| compound | symmetry | case | method | remark | result | experiment |
|---|---|---|---|---|---|---|
| GaInSb2 | P3m1, No. 156 | - | PBEsol | - | mean atomic volume 31.6 Å³ per atom | - |
| Zn3Mg2O5 | R-3m, No. 166 | at 3 GPa | LDA | - | directional harmonic mean hole mass ⟨1/m_h*⟩⁻¹ 1.199 m₀ | - |
| Ta2AgLiO6 | R3, No. 146 | -1.5% biaxial strain in the (0001) plane | PBE | - | computed band gap 2.23 eV | - |
| molybdenum mononitride | P63/mmc, No. 194 | +1.8% shear strain between [1-100] and [0001] | PBE | - | D(E) averaged from about 0.2 eV below to about 0.2 eV above E_F 0.396 states/eV per atom; strain-induced change in total energy 2.215 meV per atom; shear component of the stress tensor 3.881 GPa | - |
| ScLiSn | F-43m | - | PBE | - | D(E) averaged from about 0.2 eV below to about 0.2 eV above E_F 0.199 states/eV per atom; average v_F 3.759 10⁵ m/s; Hill shear modulus 32.23 GPa; aggregate Young's modulus Y (VRH) 80.27 GPa; stiffness matrix element C11 85.12 GPa; stiffness matrix element C12 36.29 GPa | - |
| Ge2SSe | - | atomically thin sheet, +1% biaxial strain in its plane | PBE+SOC | - | computed lowest direct band-gap energy E_dir 1.520 eV | - |
| Ta4CN | P31m, No. 157 | -1% biaxial strain in the (0001) plane | SevenNet-0 (machine-learned potential) | - | strain-induced change in total energy 2.882 meV per atom; average of the two in-plane principal stresses (tension taken as positive) -3.314 GPa | - |
| cubic zirconium(IV) oxide | - | - | LDA | - | enthalpy of formation -3.86 eV atom⁻¹ | ZrO2 (phase not stated): formation enthalpy -259 kcal/mol (298 K) |
| Li2TaAsO6 | R3 | - | MACE-MPA-0 (machine-learned potential) | - | Hill shear modulus 110.1 GPa; aggregate Young's modulus Y (VRH) 264.2 GPa; stiffness matrix element C11 275.1 GPa; stiffness matrix element C12 50.84 GPa; stiffness matrix element C13 96.29 GPa; stiffness matrix element C33 294.0 GPa | - |
| strontiofluorite (strontium difluoride) | - | -2% biaxial strain in the (110) plane | PBE+D3(BJ)+SOC | without LO-TO splitting | maximum zone-center phonon frequency (no LO-TO splitting) 311 cm^-1 | unstrained SrF2 (fluorite, Fm-3m): highest zone-centre phonon 383 cm⁻¹ (300 K) |
| ZrSSe | - | atomically thin sheet | WC | - | computed band gap 0.80 eV | - |
| Sn2ZnGeO4 | Cm, No. 8 | - | PBE | - | shortest Zn–X distance (X in the first shell) 2.063 Å; distance from zinc to the furthest atom in its first coordination sphere 2.064 Å | - |
| 2H-gallium monoarsenide | - | - | Tersoff (force field) | - | mean atomic volume 22.6 Å³ per atom | GaAs (F-43m): volume 22.59 Å³/atom (diffraction) |
| Al4As3Sb | Pmm2, No. 25 | -1.6% biaxial strain in the (100) plane | PBE | - | unit-cell edge length a 4.185 Å; lattice constant b 8.162 Å; cell parameter along the c axis 5.749 Å; ρ_calc 3.843 g/cc; ⟨d_NN⟩ 2.486 Å; shortest Sb–X distance (X in the first shell) 2.627 Å | - |
| Sn4Li9 | P63/mmc, No. 194 | - | RPBE | doubtful: it includes the strain energy of another functional's geometry | enthalpy of formation -0.34 eV atom⁻¹ | - |
| CuPtTi2 | P4/mmm, No. 123 | - | SevenNet-l3i5 (machine-learned potential) | - | mean atomic volume 15.2 Å³ per atom | - |